HSEsol predicts that Cd1 Co2 O6 Sn1 in R3, #146 has a calculated band gap of 3.2 eV.
PW91 gives N3 Nb1 Zr2 in P-3m1, #164 a near-Fermi-level density of states (DOS, window half-width ≈ 0.2 eV) of 0.376 states/eV per atom.
PET-OMAD-S (machine-learned potential) predicts that Hg5SeTe4 in R3m has a ΔH_f of -0.1 eV per atom.
Experimentally, unstrained Bi1 Cr1 O3 (monoclinic distorted perovskite, C2/c) has an ordered moment of 2.55 μB (powder, for Cr, neutron diffraction). DFT-PBEsol gives Bi1 Cr1 O3 in R32, #155 (-3% strain along [0001], no Poisson relaxation) a highest spin moment of any atom of 2.348 Bohr magnetons, an E(ε) − E(0) of 5.151 meV per atom and an axial stress under uniaxial loading (tensile positive) of -4.290 GPa.